DFT results

Calculations on the (100) surface of SrPd2P4 (I4/mmm) (13.8 Å film) with DFT (r2SCAN) yield a work function of 4.27 eV.
Calculations on the (110) Ru₄PdSi₅ surface (P4/mmm, tetragonal) (8.2 Å film) with hybrid DFT (HSE06) yield a work function of 4.99 eV.
Calculations on a neutral Zr antisite on the Ti site (Zr_Ti) in ZrTiSi (P4/nmm, tetragonal) (24-atom cell, from the pure elements) with SevenNet-l3i5 (machine-learned potential) yield a defect formation energy of 0.49 eV.
Calculations on NaLiRu₂O₄ (Fdd2, orthorhombic) with DFT (r2SCAN) yield a mean distance from Na to its 6 nearest neighbours of 2.181 Å.
With SCAN+rVV10, we obtain for Si substituting for Se (site 1 of 2) in 4Hb-TaSe2 (P63/mmc) (1 in 24) (remark: doubtful: it includes the strain energy of another functional's geometry) a substitution energy of 2.40 eV.
With HSE06+D3(BJ), we obtain for a neutral In antisite on the Se site (In_Se) (site 4 of 4) in In₃Se₂S (P3m1, trigonal) (48-atom cell) (remark: doubtful) a net spin moment of the cell of 1 μB.
Calculations on the (010) HfPdSb surface (Pnma, orthorhombic) (4.4 Å film) with BLYP yield a work function of 3.75 eV.
Calculations on the (010) Co₂Pt₂Cu surface (Imm2, orthorhombic) (3.6 Å film) with GAM yield a work function of 4.60 eV.
With hybrid DFT (HSE06), we obtain for a substitutional H impurity at the O site (H_O) (site 2 of 5) in Ba₂TiSnO₆ (Pmm2, orthorhombic) (8.33% H) a calculated widest gap near the Fermi level of 2.892 eV and a calculated gap between filled and empty levels of 0.000 eV.
With r²SCAN+rVV10, we obtain for a substitutional Au impurity at the Fe site (Au_Fe) in tetragonal Fe₂B (I4/mcm, tetragonal) (1 in 16) (remark: doubtful: it includes the strain energy of another functional's geometry) a substitution energy of 2.04 eV.
With vdW-DF-cx, we obtain for Mg₄Ag₅Bi (P4/mmm, tetragonal) (remark: doubtful) a density of states within about 0.4 eV of the Fermi level of 0.270 states/eV per atom.
With hybrid DFT (HSE06), we obtain for the (100) ScPd₇As₂ surface (I4/mmm, tetragonal) (8.0 Å film) a calculated band gap of 0.00 eV.
Calculations on a substitutional Mn impurity at the Co site (Mn_Co) in PdCoGe (P6̄2m, hexagonal) (1 in 9) with DFT (r2SCAN) (remark: not the ground state; doubtful: the cells may differ in a second way, such as a distortion that only some of them made, so their differences needn't come from the stated change) yield a density of states within about 0.4 eV of the Fermi level of 0.448 states/eV per atom, a spin polarisation near the Fermi level of -50.46 % and a net spin moment of the cell of 14.27 μB.
With PET-OMAD-S (machine-learned potential), we obtain for NbMo8 (I4/mmm) (remark: without LO-TO splitting) a top optical phonon of 256 cm-1.
With SevenNet-0 (machine-learned potential), we obtain for a substitutional Na impurity at the Nb site (Na_Nb) in A15 Nb₃Ge (1 in 24) a substitution energy of 2.12 eV.
With DFT (r2SCAN), we obtain for Ru substituting for Si (site 3 of 3) in Fe11Si5 (Pm-3m) (1 in 10) a density of states within about 0.4 eV of the Fermi level of 0.647 states/eV per atom, a spin polarisation near the Fermi level of -36.94 %, a net spin moment of the cell of 51.18 μB and a largest spin moment on one atom of 2.813 μB.
In the lab, BaBi2O6 (P-31m) shows a band gap of 2.6 eV (powder, 295 K, diffuse reflectance). Calculations on BaBi₂O₆ (P3̄1m, trigonal) with DFT (PBEsol) yield a calculated band gap of 1.44 eV.
Calculations on a neutral interstitial Cu atom (Cuᵢ) in In₃Al₅P₆Sb₂ (Cm, monoclinic) (48-atom cell) with mBEEF (remark: doubtful: a label or description may not fit the structure that was computed) yield a density of states within about 0.4 eV of the Fermi level of 0.063 states/eV per atom.
Calculations on a neutral Sc-on-La antisite in LaScAl2 (Fm-3m) (64-atom cell) with r²SCAN-L yield a density of states within about 0.4 eV of the Fermi level of 0.527 states/eV per atom.
With r²SCAN+rVV10, we obtain for a neutral Ca-site vacancy (V_Ca) in Ca₂Ag₃Ga₄Al (P4̄m2, tetragonal) (30-atom cell) a density of states within about 0.4 eV of the Fermi level of 0.429 states/eV per atom.
Calculations on the (010) VPd₁₁ surface (Cmmm, orthorhombic) (17.4 Å film) with HSEsol yield a calculated band gap of 0.00 eV.
Calculations on a substitutional P impurity at the S site (P_S) (next to 2 Sn and 1 Zr) in a sheet of ZrSnS₂Te₂ (1 in 12) with hybrid DFT (HSE06) (remark: doubtful: this method may have relaxed the cell to another structure than the given one) yield a substitution energy of 1.48 eV.
Calculations on ZnS2C2O6F6 (R-3) with HSEsol yield a calculated band gap of 8.06 eV.
Calculations on Pt4Ni3Cu9 (Amm2) with r²SCAN+rVV10 yield a density of states within about 0.4 eV of the Fermi level of 0.589 states/eV per atom, a spin polarisation near the Fermi level of -38.60 % and a largest spin moment on one atom of 0.876 μB.